Calculated properties

We ran MACE-MPA-0 (machine-learned potential) on GdSnN (P4/nmm) and found that its average volume per atom is 22.3 Å³ per atom.

We ran PBEsol on Nb2 Ru1 (P-3m1) and found that its average volume per atom is 16.0 Å³ per atom.

We ran HSEsol on Ba3NiO4 (R-3c) (-1.2% uniaxial strain along [11-20]) and found that its average volume per atom is 17.7 Å³ per atom.

We ran PET-OMAD-S (machine-learned potential) on Ge2 Zr1 (Fddd) and found that its average volume per atom is 17.6 Å³ per atom. When Ge2 Zr1 (Cmcm) is measured, the volume is 17.78 Å³/atom (diffraction).

We ran rVV10 on BiSb3S4Te2 (Cm) and found that its average volume per atom is 28.4 Å³ per atom.

We ran PBEsol on ordered CsBa0.25Sr0.75As0.5Sb0.5 (Fmm2) and found that its average volume per atom is 44.0 Å³ per atom.

We ran r2SCAN on Ir5 W1 (Cmmm) and found that its average volume per atom is 14.4 Å³ per atom.

When Zr2Si (I4/mcm) is calculated with PET-MAD-S 1.6 (machine-learned potential), the average volume per atom is 19.6 Å³ per atom. When it is measured, the volume is 19.29 Å³/atom (diffraction).